Calculated properties

1. antiperovskite Ca₃NSb, ε_[001] = -1.6%, uniaxial: LDA cell volume per atom 21.2 A^3/atom; vs observed: unstrained Ca3NSb (Pm-3m): volume = 22.87 Å³/atom (diffraction)
2. MgSiO₃ (space group R3̄c, no. 167): PBE cell volume per atom 11.1 A^3/atom; vs observed: MgSiO3 (Pbca): volume = 10.41 Å³/atom (diffraction)
3. B2NAs (space group P-4m2), -3% uniaxial strain along [110]: r2SCAN cell volume per atom 9.4 A^3/atom
4. ordered Nb₀.₅Ta₀.₅C (space group R3̄m, no. 166): LDA cell volume per atom 10.8 A^3/atom
5. TaTiMo (space group P3m1, no. 156): r2SCAN cell volume per atom 16.7 A^3/atom
6. CdZn (space group Fd-3m): PET-OMat-S (machine-learned potential) cell volume per atom 19.5 A^3/atom
7. TiSiC2 (space group P-4m2), -1% biaxial strain in the (110) plane: PBE cell volume per atom 11.7 A^3/atom
8. B1 HfC: PBEsol+SOC cell volume per atom 12.2 A^3/atom
9. LuIn₃ (space group Pm3̄m, no. 221): PBEsol cell volume per atom 23.1 A^3/atom; vs observed: volume = 23.59 Å³/atom (diffraction)
10. AlN: PET-OMat-S+D3(BJ) (machine-learned potential) cell volume per atom 10.4 A^3/atom; vs observed: volume = 10.43 Å³/atom (diffraction)
11. YGaN₂ (space group P3m1, no. 156): LDA cell volume per atom 14.3 A^3/atom
12. WMo2 (space group P-3m1): LDA cell volume per atom 15.3 A^3/atom
13. ZnO (space group F-43m): PBE+D3 cell volume per atom 12.3 A^3/atom; vs observed: ZnO (P63mc): volume = 11.90 Å³/atom (293 K, diffraction)
14. ZnTe, under biaxial strain of -0.5% in the (111) plane: bond-order (force field) cell volume per atom 27.2 A^3/atom; vs observed: unstrained ZnTe (F-43m): volume = 28.22 Å³/atom (diffraction)
15. AgCuAl₂ (space group P3m1, no. 156): PBEsol cell volume per atom 15.0 A^3/atom
16. WVC₂ (space group P6̄m2, no. 187): PET-OMAD-S (machine-learned potential) cell volume per atom 11.2 A^3/atom
17. delafossite CuAlO2 (space group R-3m), at 2 GPa: LDA cell volume per atom 9.5 A^3/atom; vs observed: CuAlO2 (R-3m) at ambient pressure: volume = 10.04 Å³/atom (diffraction)
18. Y₃Cu₂Au (space group P3̄m1, no. 164): PBEsol cell volume per atom 20.9 A^3/atom
19. SrZn2Sb2 (space group P-3m1): PBEsol cell volume per atom 26.5 A^3/atom; vs observed: volume = 27.06 Å³/atom (diffraction)
20. Li₂CN₂ (space group I4/mmm, no. 139), under biaxial strain of -1.5% in the (001) plane: PBEsol cell volume per atom 11.4 A^3/atom; vs observed: unstrained Li2CN2 (I4/mmm): volume = 11.78 Å³/atom (diffraction)
21. Ta₂NbN₃ (space group P6̄2m, no. 189): PBE cell volume per atom 11.5 A^3/atom
22. Au: LDA cell volume per atom 16.5 A^3/atom; vs observed: volume = 16.88 Å³/atom (293 K, diffraction)
23. CsRbPdC₂ (space group P3m1, no. 156): PBE cell volume per atom 28.8 A^3/atom
24. SnCN₂ (space group R3̄m, no. 166): MACE-MPA-0 (machine-learned potential) cell volume per atom 16.8 A^3/atom